DFT results

| Crystal | Symmetry | Case | observed | Theory | Remark | Result |
|---|---|---|---|---|---|---|
| matlockite (PbFCl) | P4/nmm | +1.5% biaxial strain in the (001) plane | unstrained PbFCl (P4/nmm): volume 20.31 Å³/atom (diffraction) | SevenNet-l3i5 (machine-learned potential) | - | volume 21.3 Å³/atom |
| geikielite (TiMgO3) | R-3, no. 148 | -1% (0001) biaxial strain | - | rigid-ion Morse (force field) | - | strain energy 2.668 meV per atom; average in-plane stress (tensile positive) -4.113 GPa |
| Al2NP | R3m | - | - | CHGNet 0.3.0 (machine-learned potential) | doubtful: it relaxed to a cell whose proportions differ from the given one's by over 8% | volume 15.0 Å³/atom |
| Ag4ReEr | F-43m, no. 216 | - | - | DFT-PBEsol | - | formation energy per atom 0.43 eV per atom |
| B2 RhZr | - | - | - | DFT (r2SCAN) | - | bulk modulus B_0 175 GPa |
| ordered InSe0.5S0.5 | R3m, no. 160 | +1.5% [0001] uniaxial strain | - | PBE+D3(BJ) | - | calculated lowest direct band-gap energy E_dir 0.594 eV |
| ordered IrCl1.5Br1.5 | Pm, no. 6 | - | - | PBE+D3(BJ) | - | hole conductivity effective mass (directional harmonic mean) 2.608 mₑ |
| Mo4S5SeTe2 | Cm | -0.75% biaxial strain in the (100) plane | - | PBE+rVV10L | - | calculated band gap 0.63 eV |
| TaNi3 | Pmmn | -3.6% uniaxial strain along [001], other dimensions held | - | DFT-PBEsol | - | average nearest-neighbor distance 2.443 Å; minimum first-shell coordination distance d_min of Ni 2.429 Å; distance from nickel to the furthest atom in its first coordination sphere 2.580 Å |
| GaAlNBi | Pmm2 | - | - | PBE+D3(BJ) | - | calculated band gap 0.00 eV |
| GeSi2 | I-4m2, no. 119 | +1% [001] uniaxial strain | - | Tersoff (force field) | - | volume 20.9 Å³/atom |
| ordered Mg0.5Cd0.5SnSe2 | Cmmm, no. 65 | - | - | DFT-PBE | - | volume 25.2 Å³/atom |
| Al2PAs | R3m | -1% biaxial strain in the (0001) plane | - | PET-MAD-S 1.6 (machine-learned potential) | - | volume 21.4 Å³/atom |
| ordered MoS0.5Se1.5 | - | freestanding sheet, +1.5% uniaxial strain along the shortest lattice vector | - | DFT-PBE | doubtful | valence band maximum below the vacuum level 5.32 eV |
| Co5Fe3 | Pm, no. 6 | - | - | MACE-MPA-0 (machine-learned potential) | doubtful | bulk modulus B_0 200 GPa |
| ScLiCs2Cl6 | R-3m, no. 166 | +3.6% (10-10) biaxial strain | unstrained ScLiCs2Cl6 (R-3m): volume 27.66 Å³/atom (diffraction) | PET-MAD-S 1.6 (machine-learned potential) | - | volume 29.1 Å³/atom |
| Cu3Co | R-3m, no. 166 | - | - | PET-OMat-S (machine-learned potential) | - | volume 11.5 Å³/atom |
| InPd | Pm-3m, no. 221 | at p = 10 GPa | - | DFT-PBE | - | volume 16.8 Å³/atom |
| Ag2NiPd | Pmmm, no. 47 | +1.6% (010) biaxial strain, out-of-plane dimension fixed | - | DFT-PBEsol | - | net spin moment 0.12 μB/atom |
| Bi3Zr2Sr2Cl3 | Amm2, no. 38 | - | - | DFT-PBEsol | - | average DOS within approximately ±0.2 eV of the Fermi level 0.300 states/eV per atom |
| rutile GeO2 | - | - | highest zone-centre phonon 870 cm⁻¹ (rutile, single crystal, nonpolarized backscattering Raman) | DFT-PBEsol | without LO-TO splitting | highest Γ-point phonon frequency 817 cm-1 |
| TiVO4 | I-4m2 | - | - | PET-OMat-S (machine-learned potential) | without LO-TO splitting | highest Γ-point phonon frequency 594 cm-1 |
| ZrSiC2 | P3m1 | - | - | PET-OMAD-S (machine-learned potential) | - | formation energy per atom -0.02 eV per atom |
| SnCs2I6 | Fm-3m, no. 225 | -1% (001) biaxial strain | - | PET-MAD-S 1.6+D3(BJ) (machine-learned potential) | - | strain energy 0.515 meV per atom; average in-plane stress (tensile positive) -0.187 GPa |
| Al9NiTaTi | Fmm2, no. 42 | - | - | DFT-PBEsol | - | volume 15.2 Å³/atom |
| FeRbPBr | Cc, no. 9 | +2% [001] uniaxial strain | - | DFT-PBE | doubtful | volume 29.5 Å³/atom |
| ordered Ge0.1Si0.9 | Cm, no. 8 | +2% [010] uniaxial strain, lateral dimensions fixed | - | HSE06@PBE | - | calculated band gap 0.98 eV |
| orthorhombic SnAg3 | - | +2.4% (010) biaxial strain | unstrained SnAg3 (Pmmn): volume 18.49 Å³/atom (diffraction) | CHGNet 0.3.0 (machine-learned potential) | - | volume 19.8 Å³/atom |
| AlGa2P3 | P3m1, no. 156 | +2% [0001] uniaxial strain | - | GW (G0W0@PBE) | - | calculated lowest direct band-gap energy E_dir 2.647 eV |
| ordered CdS0.5Se0.5 | R3m, no. 160 | - | - | PBE+D3 | - | volume 27.0 Å³/atom |
| rhombohedral perovskite AlBiO3 | - | shear strain of +1.8% between the [0001] and [1-100] directions | - | HSE06@PBE | - | calculated lowest direct band-gap energy E_dir 4.039 eV |
| V2TiWO8 | P2/m, no. 10 | - | - | DFT-PBEsol | - | average DOS within approximately ±0.4 eV of the Fermi level 0.455 states/eV per atom; spin polarization near the Fermi level 79.09 %; maximum site-projected spin moment 1.573 μ_B |